Simulation summary

r²SCAN predicts that LiGd3SiS7 in #173 has a Nv at 300 K of 6.8e+19 cm^-3, an energy offset ΔE to the next same-spin valence band of 0.00 eV and a ΔE to VB top of opposite spin of 0.02 eV.

r²SCAN gives KNbO(P2O7) in #14 a hole band mass in a direction inclined at 6° to [100] of 8.2 m₀, a m*h,b of 31 m₀ and a hole effective mass mh* at 6° from the (001) normal of 39 m₀.

r2SCAN+rVV10 predicts that Li2SrPbBr6 in #146 has an electron density-of-states effective mass of 0.89 m₀, an effective density of states in the conduction band at 300 K of 2.1e+19 cm^-3, an energy distance from the lowest conduction band to the next of 0.89 eV, an effective mass of a hole (m*h) of 2.2 m₀, a hole DOS mass mdh of 5.7 m₀ and a Nv at 300 K of 3.4e+20 cm^-3.

r²SCAN gives Sc6Zn5Ga in #65 a plasma frequency of 3.67 eV, a root mean square (RMS) electron velocity on the Fermi surface of 3.57 ×10⁵ m/s, an electrical resistivity times electron MFP of 14.5 ×10⁻¹⁶ Ω m², a lowest free-carrier plasma energy of 3.51 eV, a maximum plasma energy ħω_p of 3.77 eV and a best-axis ρλ of 13.6 ×10⁻¹⁶ Ω m².

r2SCAN+rVV10 gives C12H24N3O12Sm in R3 a number of 2p electrons per nitrogen atom in filled states of 3.7, a band center ε_2p − E_VBM of occupied N states of -4.73 eV, a number of 1s electrons per hydrogen atom in filled states of 0.6, a band center ε_1s − E_VBM of occupied H states of -5.12 eV, a number of 5d electrons per samarium atom in filled states of 1.1 and a band center ε_5d − E_VBM of occupied Sm states of -3.36 eV.

r²SCAN predicts that Ta6Nb5Al in #71 has a Ta-5d N(EF) per eV per Ta atom of 1.10, a Nb-4d N(EF) per eV per Nb atom of 0.96 and an Al-3p N(EF) per eV per Al atom of 0.34.

r²SCAN gives MnGe in P63/mmc a Mn atomic magnetic moment μ(Mn) of 3.32 Bohr magnetons and a Ge atomic magnetic moment μ(Ge) of -0.23 Bohr magnetons. Experimentally, MnGe (B20, P213) has an ordered moment of 1.81 μB (for Mn, neutron powder diffraction).

r²SCAN gives ordered Sr0.5Ca0.5AlSi in #164 a Re(ε) at 633 nm of 8.7 and an ε″(633 nm) of 4.7.

r²SCAN predicts that La5Ag in #123 has a Re(ε) at 633 nm of -7.7 and an ε″(633 nm) of 21.

r²SCAN predicts that ZrTiMnIr in #216 has a free-carrier plasma energy without interband screening of 2.97 eV, a lowest plasmon energy of 14.05 eV, a total solar absorptance of an opaque surface of 42 %, a visible transmittance T_vis at a film thickness of 10 nm of 10 % and an average interband ε₂ between 800 and 2500 nm of 25.

r²SCAN predicts that Ga2Al4O9 in #165 has a m* of holes parallel to the (001) plane of 3.1 m₀ and a c-axis hole mass mh,c of 2.9 m₀.

r²SCAN gives Sr3Ir2In2 in Pbcm a cell volume per atom of 27.3 A^3/atom.

r²SCAN gives Y2PtSi in #38 a spectral width of the hyperbolic regime of 0.03 eV and an average interband ε₂ between 800 and 2500 nm of 30.

r²SCAN predicts that CaLaPtZn in #38 has a product of resistivity and electron mean free path along the least favourable axis of 25.4 ×10⁻¹⁶ Ω m².

r²SCAN gives Li2EuSiO4 in P3121 a Pugh ratio (K/G) of 1.60, a vl of 6.14 km/s, a transverse wave speed cT of 3.58 km/s, an average speed of sound of 3.97 km/s, a θ_Debye of 528 K and an amorphous limit of the lattice thermal conductivity of 1.5 W/(m·K).

r²SCAN gives La2Ir4GaSi3 in #115 a number of 4s electrons per gallium atom in filled states of 1.1, an occupied Ga 4s band center relative to the Fermi level of -7.12 eV, a number of 4p electrons per gallium atom in filled states of 2.1, an occupied Ga 4p band center relative to the Fermi level of -4.03 eV, a number of 3p electrons per silicon atom in filled states of 2.7 and an occupied Si 3p band center relative to the Fermi level of -4.09 eV.